Calculated properties

When PtNiSi (P3m1) (+3.6% uniaxial strain along [1-100]) is calculated with DFT (r2SCAN), the electron-phonon interaction constant lambda is 0.262 and the mean free path of electrons at 300 K is 11.36 nm.

When V2Co (I4/mcm) is calculated with LAK, the density of states N(E) averaged over approximately EF ± 0.2 eV is 1.137 states/eV per atom.

When B7NSb6 (R3) is calculated with DFT (r2SCAN), the volumetric mass density is 6.133 g/cc, the ⟨dNN⟩ is 2.017 Å, the unit-cell edge length a is 9.390 Å, the length of lattice vector c is 8.726 Å and the average of the 4 shortest interatomic distances from the Sb site is 2.287 Å.

In experiments on SrO2 (I4/mmm), the formation enthalpy is -633.4 kJ/mol (298 K). When SrO2 (C2/c) is calculated with DFT (PBEsol), the ΔHf is -2.00 eV/atom.

When CdZn6Se7 (R3m) is calculated with DFT (PBEsol) (remark: doubtful), the ⟨ε∞⟩ is 7.590, the average lattice thermal conductivity at 300 K is 7.310 W m⁻¹ K⁻¹, the κL (⊥ c, 300 K) is 7.989 W m⁻¹ K⁻¹, the phonon thermal conductivity along the c-axis at 300 K is 5.953 W m⁻¹ K⁻¹, the average κL at 300 K (isotopically pure) is 7.557 W m⁻¹ K⁻¹ and the static refractive index n(0) averaged over directions is 2.755.

We ran DFT (PBEsol) on La6MoO12 (R-3) (+1.5% biaxial strain in the (10-10) plane) (remark: without LO-TO splitting) and found that its highest optical phonon frequency at Γ is 698 cm-1.

Experiment gives Li2PbGeS4 (I-42m) a band gap of 2.41 eV. When Li2PbGeS4 (I-42m) is calculated with DFT (PBEsol), the computed band-gap energy is 2.14 eV.

When AuGaSSe (R3m) is calculated with r2SCAN+D4, the density of states N(E) averaged over approximately EF ± 0.2 eV is 0.444 states/eV per atom.

When W7Ru (C2/m) is calculated with HISS, the density of states N(E) averaged over approximately EF ± 0.2 eV is 0.463 states/eV per atom.

When Ba2NiN2 (Fmmm) is calculated with optB88-vdW (remark: doubtful: it includes the strain energy of another functional's geometry), the ΔHf is -0.84 eV/atom.

We ran DFT (r2SCAN) on CrFeCoGa (F-43m) (on the lattice of CrFeCoSi) (remark: doubtful: the cells may be in different spin or electronic states, so their differences needn't come from the stated change) and found that its density of states N(E) averaged over approximately EF ± 0.2 eV is 0.671 states/eV per atom, its Fermi velocity averaged over the Fermi surface is 2.858 10⁵ m/s, its near-EF spin polarization is -48.07 % and its largest local spin magnetic moment μ_spin is 2.820 μB.

When HfNbAl4 (F-43m) is calculated with OFR2, the ΔHf is -0.40 eV/atom.